TiS2 [#164], biaxially strained by -1.5% in the (0001) plane by PBE+D3(BJ) => cell volume per atom 17.5 Å³/atom; vs expt.: unstrained TiS2 (P-3m1): volume = 19.14 Å³/atom (diffraction)
GaAlP2 [#160] by PBE => cell volume per atom 20.9 Å³/atom